Calculated properties

* trigonal PdPtSb2 (P-3m1, trigonal): HISS volume 20 Å³ per atom
* Y3PBi2 (P-3m1): r2SCAN+SOC volume 28 Å³ per atom
* Ba5Ga (P4/mmm): MACE-MPA-0 (machine-learned potential) volume 53 Å³ per atom
* monoclinic Sr5SeS3Te (Cm, monoclinic): PET-MAD-S 1.6 (machine-learned potential) volume 30 Å³ per atom
* hexagonal Rh (P6_3/mmc, hexagonal), -1% biaxial strain in the (0001) plane: r2SCAN+SOC volume 14 Å³ per atom; vs experiment: unstrained Rh (Fm-3m): volume = 13.75 Å³/atom (diffraction)
* TaGeSe2 (P-6m2): PET-MAD-S 1.6 (machine-learned potential) volume 22 Å³ per atom
* rhombohedral SrTiO3 (R-3, rhombohedral): rigid-ion Morse (force field) volume 14 Å³ per atom; vs experiment: SrTiO3 (Pm-3m): volume = 11.91 Å³/atom (diffraction)
* monoclinic Mg2PdAuAl (C2/c, monoclinic): OFR2 volume 18 Å³ per atom
* Be2SnGeAs4 (I-4), +2% biaxial strain in the (001) plane: WC volume 21 Å³ per atom
* Sr6Bi3IBr2 (C2/m), +1.5% biaxial strain in the (001) plane: DFT-HSE06 volume 40 Å³ per atom
* BaSeI (C2/m): BEEF-vdW volume 41 Å³ per atom
* monoclinic InAl2GaPSb3 (Cm, monoclinic): DFT-PBEsol volume 28 Å³ per atom
* orthorhombic MoCu (Pmma, orthorhombic): DFT-r2SCAN volume 14 Å³ per atom
* L12 Pd3Sn (Pm-3m): DFT-r2SCAN volume 16 Å³ per atom; vs experiment: volume = 15.61 Å³/atom (diffraction)
* tetragonal HgSnN2 (I-42d, tetragonal): optB88-vdW volume 17 Å³ per atom
* hexagonal Ba2AgAuP2 (P-6m2, hexagonal): PET-OMat-S (machine-learned potential) volume 26 Å³ per atom
* orthorhombic ordered Sn0.5Ge2.5C (Cmm2, orthorhombic), at 2 GPa: PET-OMat-S (machine-learned potential) volume 18 Å³ per atom
* tetragonal BaEu4Na (P4/mmm, tetragonal): PET-OMat-S (machine-learned potential) volume 46 Å³ per atom
* trigonal In2ZrF6 (P-3m1, trigonal), -1.2% biaxial strain in the (0001) plane: r2SCAN+rVV10 volume 17 Å³ per atom
* tetragonal Co2NbV (P4/mmm, tetragonal): DFT-HSE06 volume 12 Å³ per atom
* tetragonal Pt8NiPd (P4/m, tetragonal), +0.8% biaxial strain in the (001) plane: CHGNet 0.3.0 (machine-learned potential) volume 15 Å³ per atom
* frankdicksonite (BaF2): DFT-PBEsol volume 19 Å³ per atom; vs experiment: volume = 19.86 Å³/atom (diffraction)
* trigonal Sn3S5Se (P3m1, trigonal): HSE06+D3(BJ) volume 22 Å³ per atom
* tetragonal ordered Cd0.5Hg0.5Se (I-42d, tetragonal): HISS volume 29 Å³ per atom
* tetragonal NiCu (I4_1/amd, tetragonal): BLYP volume 12 Å³ per atom
* cubic Hf3SnH (Pm-3m, cubic): r2SCAN+SOC volume 17 Å³ per atom
* orthorhombic NiCu2Sn (Amm2, orthorhombic): DFT-HSE06 volume 14 Å³ per atom; vs experiment: NiCu2Sn (Fm-3m): volume = 13.26 Å³/atom (diffraction)
* Ag3Al (I4/mmm): PET-OMAD-S (machine-learned potential) volume 16 Å³ per atom
* tetragonal Li2CaOSe (P4/mmm, tetragonal): SevenNet-l3i5 (machine-learned potential) volume 16 Å³ per atom
* TaNbN2 (Cmc21): DFT-PBEsol volume 11 Å³ per atom
* orthorhombic Mg2CdZnTe4 (Amm2, orthorhombic): DFT (LDA) volume 31 Å³ per atom
* NaLi5H4At2 (C222): DFT-PBEsol volume 15 Å³ per atom